Computed values

We ran DFT (LDA) on Ag2In2GeSe6 [Cc] and found that its atomic volume is 24 Å3/atom. In experiments on it, the volume is 25.76 Å³/atom (diffraction).

When beta-lead fluoride is calculated with BLYP, the zone-center TO phonon frequency is 88.2 1/cm. In experiments on it, the zone-centre TO phonon is 102 cm⁻¹ (fluorite, infrared-active F1u mode).